Computed values

Measurements on BiFeO3 (R3c) find a Néel temperature of 370 °C (G-type).
Q: What does r2SCAN+U fit to orders, Monte Carlo give for rhombohedral bismuth ferrite?
A: The Néel temperature by the fit to orders is 544 K.

Task: estimate the r2SCAN+rVV10 result for orthorhombic BiAl₂SbO₆ in Pcc2.
Answer: energy of formation -2.33 eV per atom

Q: What does r2SCAN give for hexagonal KTl in P6₃/mmc?
A: The calculated band gap is 0.00 eV.

Task: estimate the HSE06 result for orthorhombic Mg₃FeH₆ in Cmcm.
Answer: calculated least direct gap 2.60 eV

Q: What does r2SCAN+U give for hexagonal titanium oxyfluoride in P6mm?
A: The energy of formation is -3.44 eV per atom.

Q: What does r2SCAN give for orthorhombic ScNiPb in Pnma?
A: The shear modulus is 29 GPa and the Young's modulus is 79 GPa.

Task: estimate the r2SCANh result for tetragonal barium copper sulfur fluoride in P4/nmm.
Answer: volume 19.0 Å³ per atom

Task: estimate the r2SCAN+rVV10 result for tetragonal Na₂TlVSe₄ in I4̄2m.
Answer: energy of formation -0.92 eV per atom

Task: estimate the r2SCAN+rVV10 result for monoclinic K₂Na₂TeO₅ in C2.
Answer: density 3.51 g/cm³, energy above competing phases 39 meV/atom and cohesive energy 3.75 eV/atom

Task: estimate the r2SCAN+rVV10 result for orthorhombic CuPt₃O₆ in Cmmm.
Answer: net moment 0.09 μB per atom

Task: estimate the r2SCAN result for orthorhombic LaCu₄F₁₂ in Immm.
Answer: density 4.47 g/cm³, energy above competing phases 48 meV/atom, cohesive energy 4.14 eV/atom and states at Fermi level 0.20 per eV per atom

Task: estimate the r2SCAN result for KAgIrF7 in C2/c.
Answer: lead of the lowest order, collinear or not, over parallel spins 19 meV per magnetic atom

Task: estimate the r2SCAN result for KLiTe in P63/mmc.
Answer: energy of formation -1.23 eV per atom

Task: estimate the r2SCAN result for In2PbP2 in P63/mmc.
Answer: energy of formation -0.18 eV per atom

Q: What does an optimally tuned hybrid with spin-orbit coupling give for Mg2AlTaO6 in R3?
A: The calculated band gap is 7.41 eV.

Task: estimate the r2SCAN+rVV10 result for rhombohedral AgBiSe2 in R-3m.
Answer: energy to give off solid Se 0.42 eV per atom and mass that the first step gives off as Se 8.3 %

In the lab, CoPt (P4/mmm) shows a formation enthalpy of -26.8 kJ/mol (ordered).
Q: What does PBE give for hexagonal CoPt in P6₃/mmc?
A: The energy of formation is -0.02 eV per atom.

Q: What does r2SCAN give for V2As in Pmmn (no spin)?
A: The volume is 13.8 Å³ per atom.

Q: What does r2SCAN give for tetragonal Ba₃FeO₅ in I4/mcm?
A: The largest atomic moment is 2.82 μB, the magnetisation is 0.00 T and the lead of parallel spins over the best other order is -2 meV per magnetic atom.

Task: estimate the r2SCAN result for orthorhombic SiP₂H₂ in Fdd2.
Answer: calculated band gap 1.83 eV

Task: estimate the G0W0 from HSE06 result for rhombohedral CuCrF₆ in R3̄ (start: HSE06).
Answer: band gap by G0W0 from HSE06 2.20 eV, least direct gap within one spin by G0W0 from HSE06 2.20 eV, splitting of the conduction edge between the spins by G0W0 from HSE06 4.31 eV and splitting of the valence edge between the spins by G0W0 from HSE06 2.73 eV

Task: estimate the r2SCAN result for trigonal CaGdCu₂Ge₂ in P3̄m1.
Answer: bulk modulus 74 GPa

Q: What does PBE give for hexagonal Sc₆CoSb₂ in P6̄2m?
A: The net moment is 0.00 μB per atom.

In experiments on RbI (rocksalt, Fm-3m), the band gap is 6.1 eV.
Task: estimate the HSE06 result for hexagonal rubidium iodide in P6₃/mmc.
Answer: calculated least direct gap 4.69 eV

Q: What does r2SCAN give for YPtAl in P213?
A: The net moment is 0.00 μB per atom.

Task: estimate the r2SCAN result for cubic rubidium lead fluoride in P2₁3.
Answer: net moment 0.00 μB per atom

Q: What does r2SCAN give for triclinic Cs₂Ba₂U₂O₉ in P1 (non-spin-polarized)?
A: The density is 6.89 g/cm³ and the cohesive energy is 5.84 eV/atom.

Q: What does r2SCAN+U give for monoclinic Ag₂NiFeO₄ in C2/m?
A: The density is 6.83 g/cm³, the energy above competing phases is 5 meV/atom and the states at Fermi level is 0.05 per eV per atom.

Task: estimate the r2SCAN with spin-orbit coupling result for tetragonal MgHg₃Se₄ in I4̄2m.
Answer: inversion energy by r2SCAN (negative if inverted) 0.26 eV

As measured, Cs2WBr6 (Fm-3m) has a volume of 34.34 Å³/atom (diffraction).
Task: estimate the PBE result for vacancy-ordered double perovskite cesium hexabromotungstate(IV) in Fm3̄m.
Answer: volume 37.7 Å³ per atom

Q: What does r2SCAN give for triclinic cesium tin bromide in P1̄?
A: The net moment is 0.00 μB per atom.

Task: estimate the PBEsol+DMFT at 600 K with a fixed double counting, paramagnetic result for trigonal La₂Co₃I in P3̄m1 (double counting: fixed, kelvin: 600).
Answer: paramagnet's gap by DMFT 0.0 eV, mass enhancement by DMFT 1.9, electronic heat capacity coefficient γ by DMFT, per formula unit 54.8 mJ/(mol K²), paramagnet's largest lasting local moment along one axis by DMFT 1.0 μB and largest instantaneous local moment along one axis by DMFT 1.65 μB